Q: What does PBEsol give for HfNi4Ga3 [P4/mmm] (remark: doubtful)?
A: The real part of the complex refractive index at 589 nm is 3.272 and the imaginary part of the refractive index at 589 nm is 2.656.

Task: estimate the r²SCAN result for the (001) surface of ThCrS3 [Pnma] (8.8 Å film) (remark: not the ground state).
Answer: largest local spin magnetic moment μ_spin 3.487 Bohr magnetons

Q: What does PBEsol+DMFT give for MgRhZn [I4/mmm]?
A: The largest long-lived d-shell local moment in the paramagnetic state is 0.035 Bohr magnetons, the max. d-shell μ_inst is 0.911 Bohr magnetons and the quasi-particle mass in units of the bare band mass is 1.047.

Task: estimate the MS0 result for XA-type Fe2CoSi.
Answer: electronic DOS in a window of about ±0.4 eV centered on the Fermi energy 0.332 states/eV per atom, spin polarisation in the vicinity of the Fermi level 77.60 % and largest local spin magnetic moment μ_spin 2.672 Bohr magnetons

Q: What does HSE06 give for Ti5Ru6Sb [Immm]?
A: The calculated E_gap is 0.0 eV.

Q: What does HSE06 give for a vanadium atom occupying a Hf lattice site in HfTi4NbN6 [P4mm] (substituted fraction x = 1/4)?
A: The substitutional energy is 1.2 eV.

Q: What does HSE06 give for FeCo4Ni8 (100) [C2/m] (thickness t = 3.9 Å) (remark: doubtful: it includes the strain energy of another functional's geometry)?
A: The E_surf is 2.0 J m⁻².

Q: What does HSE06 give for a neutral Cu-on-Rh antisite defect (Cu_Rh) in RhCu2Al4 [Cmmm] (supercell size: 42 atoms, reference: pure elements) (remark: doubtful: it includes the strain energy of another functional's geometry)?
A: The defect formation enthalpy ΔHf is 2.5 eV.

Q: What does r²SCAN give for the neutral Sn vacancy (V_Sn) (5-fold site) in Au2CuSn4 [C2/m] (28-site supercell)?
A: The electronic DOS in a window of about ±0.4 eV centered on the Fermi energy is 0.384 states/eV per atom.

Experimentally, SnO2 (Pbcn) has a band gap of 3.74 eV (film, optical transmission).
Q: What does DD-RSH-CAM give for Lu substituting for Sn in alpha-PbO2-type SnO2 [Pbcn] (1 in 8)?
A: The calculated maximum gap around the Fermi energy is 2.587 eV, the calculated E_gap (HOMO-LUMO) is 0.917 eV, the net μ_spin per cell is 1 Bohr magnetons and the largest local spin magnetic moment μ_spin is 0.440 Bohr magnetons.

Q: What does HSE06 give for MgAu6Zn5 [Immm]?
A: The calculated E_gap is 0.0 eV.

Task: estimate the vdW-DF2 result for MoPt3Ni3 (0001) [P6_3/m] (thickness t = 4.3 Å).
Answer: calculated E_gap 0.0 eV

Q: What does BLYP give for the (100) surface of YAsO [Imm2] (9.8 Å film)?
A: The calculated E_gap is 0.0 eV.

Q: What does r2SCAN+SOC give for an As atom occupying a Ge lattice site (As_Ge) (site 3 of 10) in Sn2Ge5 [Cm] (substituted fraction x = 1/30) (remark: doubtful: it includes the strain energy of another functional's geometry)?
A: The substitutional energy is 0.2 eV.

Task: estimate the PBEsol+SOC result for a (110) surface slab of GdAl (thickness: approx. 8 Å).
Answer: net spin moment 3.7 μB/atom

Q: What does optPBE-vdW give for an ultrathin sheet of CdZn2Se3 [P2_1/m] (1L)?
A: The electron affinity χ is 4.2 eV.

Q: What does HSE06 give for CsTl2NbTe4 (001) [I-42m] (thickness t = 18.0 Å)?
A: The calculated E_gap is 2.3 eV.

Task: estimate the HLE16 result for a C atom occupying a N lattice site (C_N) (site 1 of 4) in ordered Sc0.125In0.375Al0.5N [C2] (substituted fraction x = 1/16).
Answer: net μ_spin per cell 0.999 Bohr magnetons and largest local spin magnetic moment μ_spin 0.393 Bohr magnetons

Q: What does PBEsol give for Ca2CdO3 (001) [Immm] (thickness t = 15.0 Å)?
A: The E_surf is 1.5 J m⁻².

Q: What does TM give for a neutral Co-on-Nb antisite defect (Co_Nb) in Nb2Cr3Co [R-3m] (supercell size: 24 atoms, reference: pure elements) (remark: doubtful: it includes the strain energy of another functional's geometry)?
A: The defect formation enthalpy ΔHf is 0.8 eV.

Q: What does HSE06 give for an In atom occupying a Ta lattice site (In_Ta) (3-fold site) in Ta3AlC2 MAX phase (substituted fraction x = 1/24)?
A: The electronic DOS in a window of about ±0.4 eV centered on the Fermi energy is 0.194 states/eV per atom.

Task: estimate the HSE06 result for MgCd4S3Te2 [I-4m2].
Answer: calculated maximum gap around the Fermi energy 1.766 eV and calculated E_gap (HOMO-LUMO) 1.766 eV

Task: estimate the r²SCAN result for the (110) surface of Mn2Fe3Co2 [C2/m] (7.6 Å film).
Answer: average nearest-neighbor distance ⟨dNN⟩ 2.385 Å, distance between the top and bottom atomic planes of the slab 6.883 Å and minimum nearest-neighbour distance 2.271 Å

Q: What does PBEsol give for Mg substituting for In (next to 2 As and 2 P) in In5P2As2Sb [Cm] (1 in 15)?
A: The calculated E_gap (HOMO-LUMO) is 0.000 eV.